DFT results

compound; space group; case; functional; remark; result; observed
HfNSc; P-6m2; -; GGA-PBEsol; -; electronic DOS in a window of about ±0.2 eV centered on the Fermi energy 0.376 states/eV per atom; -
LiNiSnY; F-43m; -; PET-OMat-S (machine-learned potential); -; bulk modulus 82 GPa; -
Ga4NP2Sb; Pmm2; -; r²SCAN; -; average volume per atom 20 Å³/atom; -
Al4GaPt; P4/mmm; -; HSE; -; electronic DOS in a window of about ±0.2 eV centered on the Fermi energy 0.220 states/eV per atom; -
C4H8N2O2Se; P-1; at 3 GPa; r²SCAN+D3(BJ)-ATM; -; hole effective mass (harmonic mean over directions) 2.739 m₀; -
NO2SrTa; Pmc21; +1% uniaxial strain along [010]; TASK; -; theoretical lowest direct bandgap 2.137 eV; unstrained NO2SrTa (alloy, I4/mcm): band gap = 2.11 eV
wolframite-type indium orthoniobate; -; +1% biaxial strain in the (001) plane; r²SCAN; -; theoretical E_gap 3.7 eV; -
AlIrLu; P-62m; -3.6% biaxial strain in the (0001) plane; r²SCAN; -; "electronic DOS in a window of about ±0.2 eV centered on the Fermi energy 0.727 states/eV per atom; mean biaxial stress (tension positive) -2.421 GPa"; -
TaPt4Se8Te2; P3m1; -; rVV10; -; "c33 38.22 GPa; c44 19.85 GPa; ν (Hill average) 0.270"; -
PdPt5Ta4; P4/mmm; -; HSE; -; electronic DOS in a window of about ±0.2 eV centered on the Fermi energy 0.496 states/eV per atom; -
CH2Br2; C2/c; -; r²SCANh; -; theoretical lowest direct bandgap 5.321 eV; -
In2Si2O7; P21/m; -; EV93; doubtful; hole effective mass (harmonic mean over directions) 3.938 m₀; -